DFT results

Formula, Space group, System, Functional, Remark, Maximum zone-center phonon frequency (no LO-TO splitting) [cm⁻¹], experimental value
Ca2Au, Cmce, +1% uniaxial strain along [100], HISS, without LO-TO splitting, 175, -
InSbTe3, R3m, +1.5% shear strain between [1-100] and [0001], r2SCAN+D3(BJ), without LO-TO splitting, 170, -
quartz-type GeO2, -, +2.25% shear strain between [1-100] and [11-20], DFT (PBEsol), without LO-TO splitting, 903, unstrained GeO2 (P3121): highest zone-centre phonon 960 cm⁻¹ (Raman)
TiNi2, Cmcm, +1% uniaxial strain along [010], DFT (PBEsol), without LO-TO splitting, 284, -
Ba2Cu2Cd2S5, C2/m, +2% uniaxial strain along [001], r2SCAN meta-GGA, without LO-TO splitting, 295, -
Ti2SSeTe2, Pm, -, rVV10, without LO-TO splitting, 321, -
CaMgAu2, P4/mmm, +1.2% shear strain between [100] and [001], PET-MAD-S 1.6 (machine-learned potential), without LO-TO splitting, 242, -
RhPt3, Pmmm, -, PET-OMAD-S (machine-learned potential), without LO-TO splitting, 210, -